Task: estimate the r2SCAN result for HfZrAlN3 in P3m1.
Answer: enthalpy of formation -1.70 eV/atom

Q: What does LDA give for SrAgAs in P6_3/mmc, #194?
A: The unit cell dimension a is 4.439 Å, the cell length c is 8.168 Å, the ρ is 6.442 g/cm³, the mean NN distance is 2.801 Å, the min. As–1NN distance is 2.563 Å and the longest center-to-vertex distance in the As coordination polyhedron is 2.563 Å.
Measurements on it find a = 4.528, c = 8.294 Å (powder XRD).

Task: estimate the GFN1-xTB (tight binding) result for ordered In0.25Ga0.5Al0.25P in Pm, #6 ((010) biaxial strain, ε = +0.5%).
Answer: volume 23.1 Å³ per atom

Task: estimate the revPBE result for ordered InCl0.5Br0.5 in P4/mmm, #123.
Answer: theoretical electronic band gap 1.18 eV

Q: What does PBEsol give for YGaAl2N4 in P-42m (-1% uniaxial strain along [001])?
A: The theoretical smallest valence-to-conduction band gap at the same k-point is 2.522 eV.

Task: estimate the PBEsol result for Cs4HgP2 in R-3m, #166 (remark: without LO-TO splitting).
Answer: highest phonon wavenumber at q = 0 (without LO–TO splitting) 321 cm^-1

Q: What does HSE06 give for LiCaAlF6 in P-31c?
A: The theoretical electronic band gap is 9.91 eV.
Measurements on it find an optical gap of 10.7 eV (optical absorption edge).

Task: estimate the PET-OMAD-S (machine-learned potential) result for B2NP in R3m, #160 ((0001) biaxial strain, ε = -1.6%) (remark: without LO-TO splitting).
Answer: highest phonon wavenumber at q = 0 (without LO–TO splitting) 1000 cm^-1

Task: estimate the rev-vdW-DF2 result for platinum ditelluride in P-3m1, #164.
Answer: volume 25.0 Å³ per atom
Experiment gives it a volume of 24.43 Å³/atom (diffraction).

Task: estimate the MACE-MPA-0 (machine-learned potential) result for Sr2PbSnO6 in C2/m.
Answer: softest optical mode frequency at q = 0 (negative if unstable) 66.80 cm^-1

Q: What does PET-OMAD-S+D3(BJ) (machine-learned potential) give for HfSSe in P3m1, #156?
A: The volume is 21.4 Å³ per atom.

Q: What does AM05 give for TaCoTi in P3m1, #156 (with the lattice vectors of TaCoMo)?
A: The net magnetization is 0.08 Bohr magnetons per atom.

Task: estimate the PBEsol result for cubic lanthanum manganese oxide.
Answer: electronic density of states near the Fermi level (within about 0.2 eV) 0.242 states/eV per atom, spin polarization ratio near the Fermi energy -28.44 % and max. atomic spin moment ms 3.028 Bohr magnetons
Experiment gives LaMnO3 (Pnma) an ordered moment of 3.7 μB (for Mn).

Q: What does PET-OMat-S (machine-learned potential) give for PbSi5N8 in R-3m, #166?
A: The K0 is 224 GPa.

Q: What does r2SCAN+D3(BJ)-ATM give for ordered In0.25Ga0.75Te0.5Se0.5 in P3m1, #156?
A: The mh* (harmonic average over directions) is 0.333 m_e, the Voigt–Reuss–Hill shear modulus is 15.83 GPa, the VRH Young's modulus is 39.35 GPa, the elastic constant C11 is 77.86 GPa and the elastic constant C12 is 21.10 GPa.

Q: What does PBE give for PtNiAlAs in Pmn2_1, #31 ((001) biaxial strain, ε = -0.75%)?
A: The longest center-to-vertex distance in the As coordination polyhedron is 2.857 Å and the relative change in the (001) interplanar spacing is 1.040 %.

Q: What does PBE give for Ge3S2Te in I4/mmm, #139?
A: The enthalpy of formation is -0.10 eV/atom.

Q: What does LDA give for Ag2PdGe in P3m1, #156 (under 5 GPa) (remark: doubtful: the k-mesh, or the interpolation on it, may be too coarse)?
A: The electronic density of states near the Fermi level (within about 0.2 eV) is 0.354 states/eV per atom and the Fermi velocity averaged over the Fermi surface is 6.870 10⁵ m/s.

Q: What does r2SCAN give for MgCd2S2Se in P3m1, #156 ((11-20) biaxial strain, ε = -0.8%)?
A: The theoretical electronic band gap is 1.61 eV.

Task: estimate the PBE result for K5NaTe3 in P-62m, #189.
Answer: enthalpy of formation -0.86 eV/atom

Task: estimate the r2SCAN+rVV10 result for MoReTe4 in Cm, #8.
Answer: electronic density of states near the Fermi level (within about 0.2 eV) 0.403 states/eV per atom

Q: What does PBEsol give for Nb2V2CN3 in Imm2, #44 ([001] axis strained uniaxially by -3%)?
A: The theoretical electronic band gap is 0.00 eV.

Task: estimate the rev-vdW-DF2 result for magnesium metasilicate in R3m, #160 (remark: doubtful).
Answer: mh* (harmonic average over directions) 1.357 m_e

Task: estimate the optB86b-vdW result for TiMo2SiC4 in P3m1, #156 (P3m1 chemical order, 10% hetero-pairs).
Answer: electronic density of states near the Fermi level (within about 0.4 eV) 0.471 states/eV per atom

Task: estimate the PBE result for tellurium-I ((0001) biaxial strain, ε = -0.5%) (remark: without LO-TO splitting).
Answer: highest phonon wavenumber at q = 0 (without LO–TO splitting) 129 cm^-1
In experiments on unstrained Te (trigonal, P3121), the highest zone-centre phonon is 140 cm⁻¹ (300 K, Raman scattering).

Q: What does PBEsol give for WMo7Ir5Pt3 in Pm, #6?
A: The min. Mo–1NN distance is 2.673 Å and the longest center-to-vertex distance in the Mo coordination polyhedron is 2.841 Å.

Q: What does r2SCAN give for Ba2ZrVS6 in P-3m1, #164?
A: The electronic density of states near the Fermi level (within about 0.2 eV) is 0.252 states/eV per atom and the max. atomic spin moment ms is 0.001 Bohr magnetons.

Task: estimate the PBEsol result for ordered ZnSe0.5Te0.5 in R3m, #160.
Answer: elastic constant C33 104.4 GPa, elastic constant C44 22.38 GPa, Hill-averaged Poisson ratio 0.302, longitudinal wave velocity of the polycrystalline aggregate 4.039 km s⁻¹, transverse sound velocity vt of the polycrystalline aggregate 2.150 km s⁻¹ and Debye temperature from elastic constants 244.1 K

Q: What does PET-MAD-S 1.6 (machine-learned potential) give for ZrSiC2 in Cm, #8?
A: The Voigt–Reuss–Hill shear modulus is 120.8 GPa, the VRH Young's modulus is 296.0 GPa, the Hill-averaged Poisson ratio is 0.225, the longitudinal wave velocity of the polycrystalline aggregate is 8.359 km s⁻¹, the transverse sound velocity vt of the polycrystalline aggregate is 4.981 km s⁻¹ and the Debye temperature from elastic constants is 712.8 K.

Task: estimate the PBE result for a two-dimensional crystal of WSSe (remark: doubtful).
Answer: ionization potential (IP) 5.77 eV

Task: estimate the MACE-MPA-0+D3(BJ) (machine-learned potential) result for ordered Hf0.5Zr0.5S1.5Se0.5 in P3m1, #156.
Answer: volume 22.4 Å³ per atom

Q: What does PET-MAD-S 1.6+D3(BJ) (machine-learned potential) give for potassium metatantalate in R-3, #148 (remark: without LO-TO splitting)?
A: The highest phonon wavenumber at q = 0 (without LO–TO splitting) is 787 cm^-1.
Measurements on KTaO3 (Pm-3m) find a highest zone-centre phonon of 546 cm⁻¹ (single crystal, 300 K, hyper-Raman scattering).